We ran BLYP on L12 Pt3Zn and found that its Poisson's ratio (Hill average) is 0.382, its longitudinal speed of sound in a polycrystal is 3.804 km/s, its transverse speed of sound in a polycrystal is 1.664 km/s and its elastic Debye temperature is 222.1 K.
When Ta2NbGe6 in C222, orthorhombic is calculated with LDA, the formation energy is -0.4 eV per atom.
When TaNbO5 in Pmm2, orthorhombic is calculated with PBE, the hole mass (harmonic mean over directions) is 2.038 m_e.
We ran PBEsol on SrNbO3 in Pm-3m (at 10 GPa) and found that its volume is 12 Å³ per atom. In experiments on SrNbO3 (Pnma) at ambient pressure, the volume is 13.07 Å³/atom (diffraction).
When Al3B5As8 in Pmm2, orthorhombic is calculated with optB88-vdW, the hole mass (harmonic mean over directions) is 0.440 m_e.
When In6GaNAs6 in R3m, rhombohedral is calculated with PET-OMat-S (machine-learned potential), the formation energy is 0.0 eV per atom.
We ran PBE+U on TiFeRuO5 in P-1, triclinic and found that its magnetic moment is 0.2 μB per atom.
We ran PW91 on KB2C6 in Amm2, orthorhombic (remark: doubtful: it includes the strain energy of another functional's geometry) and found that its formation energy is -0.1 eV per atom.
We ran PBE on Zr2VCN2 in P-3m1, trigonal (on the lattice of Ti2VCN2) (remark: doubtful) and found that its density of states within about 0.2 eV of the Fermi level is 0.335 states/eV per atom, its Drude plasma energy (mean over directions) is 4.878 eV, its Drude plasma energy (in the basal plane) is 4.806 eV, its Drude plasma energy (along c) is 5.018 eV, its resistivity times mean free path, ρλ (mean over directions) is 12.18 10⁻¹⁶ Ω m² and its resistivity times mean free path, ρλ (in the basal plane) is 11.47 10⁻¹⁶ Ω m².
When Ta3TiC4 in C2/m, monoclinic is calculated with PET-OMat-S (machine-learned potential), the volume is 11 Å³ per atom.
When RuCo3Si8 in R-3m, rhombohedral (+2.4% biaxial strain in the (0001) plane) is calculated with SevenNet-0 (machine-learned potential), the volume is 14 Å³ per atom.
We ran PET-OMat-S (machine-learned potential) on MnAl in Pm-3m (remark: without LO-TO splitting) and found that its highest zone-center phonon is 342 cm⁻¹.
When HfSc3N4 in Pm-3m, cubic (+1.5% uniaxial strain along [001]) is calculated with PBE, the volume is 12 Å³ per atom.
We ran PET-MAD-S 1.6 (machine-learned potential) on indium metal in R-3m, rhombohedral and found that its volume is 32 Å³ per atom. In the lab, In (I4/mmm) shows a volume of 25.49 Å³/atom (diffraction).
When AlGaZnO4 in R3m, rhombohedral is calculated with SevenNet-0 (machine-learned potential), the formation energy is -2.1 eV per atom.
When colquiriite-type LiCaGaF6 is calculated with PBE (remark: without LO-TO splitting), the highest zone-center phonon is 550 cm⁻¹.
We ran PBE0@PBE on chalcopyrite ZnSnP2 in I-42d (+3% uniaxial strain along [001]) and found that its calculated smallest direct gap is 2.138 eV. Experiment gives ZnSnP2 (chalcopyrite, I-42d) a band gap of 1.45 eV (300 K, direct, undoped).
We ran MACE-MPA-0 (machine-learned potential) on Mn3Ni3Sn2 in Pm, monoclinic and found that its volume is 14 Å³ per atom.
We ran PBE on V3InN4 in Pm-3m, cubic (remark: not the ground state) and found that its magnetic moment is 0.5 μB per atom.
When ordered Ta0.5Nb0.5HfSi2 in Pmmm, orthorhombic is calculated with PBE+rVV10L, the density of states within about 0.2 eV of the Fermi level is 0.445 states/eV per atom.
We ran PBEsol on PdNi3Si4 in Pm, monoclinic (-3% biaxial strain in the (001) plane) and found that its density of states within about 0.2 eV of the Fermi level is 0.310 states/eV per atom, its energy relative to the unstrained cell is 23.07 meV/atom and its mean in-plane stress, positive in tension is -9.832 GPa.
When LiRuP in P-62m, hexagonal is calculated with PBEsol, the lowest optical phonon at the zone centre (negative if imaginary) is 168.7 cm⁻¹.
When LaAgTa2O7 in I-4m2, tetragonal is calculated with PBEsol, the hole mass (harmonic mean over directions) is 1.929 m_e.
When W2Co21B6 in Fm-3m, cubic is calculated with PBE, the volume is 10 Å³ per atom. Experimentally, it has a volume of 9.97 Å³/atom (diffraction).